Simulation summary

hybrid DFT (HSE06) gives monoclinic WTiSn<sub>2</sub>Se<sub>8</sub> in C2/m (remark: doubtful: the average over energy may be far from the value at the Fermi level itself, and can even change the other way) a mean density of states in a window of roughly ±0.4 eV centred on E<sub>F</sub> of 0.344 states/eV per atom.
WC gives Zr8In4GaSn3 in I4/mmm (remark: doubtful) a mean density of states in a window of roughly ±0.4 eV centred on E<sub>F</sub> of 0.627 states/eV per atom.
TM predicts that GeSi5C5Sn in Pmm2 has a mean density of states in a window of roughly ±0.4 eV centred on E<sub>F</sub> of 0.127 states/eV per atom.
DFT (r2SCAN) predicts that Rh3Cu2Ag2 in I4/mmm has a mean density of states in a window of roughly ±0.4 eV centred on E<sub>F</sub> of 0.827 states/eV per atom, a spin polarization near E<sub>F</sub> of -16.72 %, a largest local magnetic moment (spin contribution) of 0.780 μ_B and a ΔE relative to the Cmcm configuration of -18.21 meV atom⁻¹.
DFT (PBEsol) gives rhombohedral Ta<sub>8</sub>NiC<sub>4</sub>S<sub>8</sub> in R-3m a mean density of states in a window of roughly ±0.4 eV centred on E<sub>F</sub> of 0.339 states/eV per atom, a spin polarization near E<sub>F</sub> of -6.62 % and a largest local magnetic moment (spin contribution) of 0.451 μ_B.
DFT-LDA predicts that tetragonal La<sub>5</sub>Zn<sub>2</sub>Sn in I4/mcm has a mean density of states in a window of roughly ±0.4 eV centred on E<sub>F</sub> of 1.220 states/eV per atom.
hybrid DFT (HSE06) predicts that triclinic Sc<sub>2</sub>Ta<sub>2</sub>BC<sub>2</sub> in P1 has a mean density of states in a window of roughly ±0.4 eV centred on E<sub>F</sub> of 0.258 states/eV per atom.
DFT (PBEsol) gives orthorhombic CrV<sub>2</sub>CN<sub>2</sub> in Fmmm (biaxial ε<sub>∥</sub> = +0.5%, (001) plane) a mean density of states in a window of roughly ±0.4 eV centred on E<sub>F</sub> of 0.742 states/eV per atom, a largest local magnetic moment (spin contribution) of 1.230 μ_B, an E<sub>strained</sub> − E<sub>unstrained</sub> of 0.899 meV atom⁻¹ and a mean in-plane stress σ<sub>∥</sub> (positive = tensile) of 3.649 GPa.
DFT (r2SCAN) gives tetragonal MnN (manganese mononitride) in I4/mmm (biaxial ε<sub>∥</sub> = -2%, (100) plane) a mean density of states in a window of roughly ±0.4 eV centred on E<sub>F</sub> of 0.298 states/eV per atom, a largest local magnetic moment (spin contribution) of 3.353 μ_B, an E<sub>strained</sub> − E<sub>unstrained</sub> of 11.27 meV atom⁻¹ and a mean in-plane stress σ<sub>∥</sub> (positive = tensile) of -10.31 GPa. When unstrained MnN (theta-MnN, tetragonally distorted NaCl type, I4/mmm) is measured, the ordered moment is 3.3 μB (for Mn, 300 K, neutron powder diffraction).
BEEF-vdW predicts that Ca2Cu2BiSb in P-4m2 has a mean density of states in a window of roughly ±0.4 eV centred on E<sub>F</sub> of 0.072 states/eV per atom.
DFT (r2SCAN) gives tetragonal NiAuCu<sub>2</sub>In<sub>8</sub> in I4/mmm (remark: doubtful) a mean density of states in a window of roughly ±0.4 eV centred on E<sub>F</sub> of 0.368 states/eV per atom.
DFT-LDA predicts that orthorhombic Mn<sub>3</sub>PtPdNi<sub>7</sub> in Pmmm (under 6 GPa) has a mean density of states in a window of roughly ±0.4 eV centred on E<sub>F</sub> of 1.195 states/eV per atom, a spin polarization near E<sub>F</sub> of 25.53 % and a largest local magnetic moment (spin contribution) of 3.009 μ_B.
PBEsol+SOC predicts that tetragonal FeCo<sub>2</sub>Ni<sub>9</sub> in P4/mmm (under 8 GPa) has a mean density of states in a window of roughly ±0.4 eV centred on E<sub>F</sub> of 1.224 states/eV per atom, a largest local magnetic moment (spin contribution) of 2.712 μ_B and a maximum absolute site-resolved orbital moment m<sub>orb</sub> of 0.097 μ_B.
optB88-vdW predicts that trigonal IrNi<sub>7</sub>Ge<sub>4</sub> in P-3m1 has a mean density of states in a window of roughly ±0.4 eV centred on E<sub>F</sub> of 0.545 states/eV per atom.
hybrid DFT (HSE06) predicts that monoclinic Mg<sub>8</sub>Cu<sub>5</sub>AuGe<sub>2</sub> in C2/m has a mean density of states in a window of roughly ±0.4 eV centred on E<sub>F</sub> of 0.231 states/eV per atom.
hybrid DFT (HSE06) predicts that monoclinic Ta<sub>2</sub>Nb<sub>4</sub>As<sub>3</sub>P<sub>3</sub> in Cm has a mean density of states in a window of roughly ±0.4 eV centred on E<sub>F</sub> of 0.148 states/eV per atom.